1. Pd3Gd (space group Pm-3m): vdW-DF3-opt2 lattice constant a 4.107 Å [measured: a = 4.08 Å (diffraction)]
2. 2-MnP4, r2SCAN-optimized structure: r2SCAN with spin-orbit coupling calculated energy band gap 0.6 eV [measured: MnP4 (monoclinic 8-layer (8L), C2/c): band gap 0.28 eV (single crystal, thermal gap, twice the resistivity activation energy, resistivity vs temperature)]
3. β-SeCl4: BEEF-vdW, with its ensemble's spread enthalpy of formation -0.5 eV per atom [measured: formation enthalpy -179 kJ/mol (polycrystal, 298.15 K, solution calorimetry)]
4. C54-TiSi2: optB86b-vdW volume 14 Å³ per atom [measured: volume 14.14 Å³/atom (diffraction)]
5. Ni12LaB6 (space group Cmc21): optB88-vdW Ni spin magnetic moment ms 0.00 Bohr magnetons
6. tetragonal Fe2B (space group I4/mcm): GGA-PBE lattice constant a 5.048 Å, c-axis length 4.232 Å [measured: a = 5.109 Å (tetragonal)]
7. Cr2K3P3S12 (space group P21/c): vdW-DF3-opt2 (remark: it relaxed far from the starting structure) lattice constant a 9.644 Å, unit-cell edge length b 11.840 Å, c-axis length 19.296 Å, lattice angle β 113.68 degrees
8. CsCl-type CsI (space group Pm-3m): PBE0 low-frequency dielectric constant 8 [measured: static permittivity 6.59]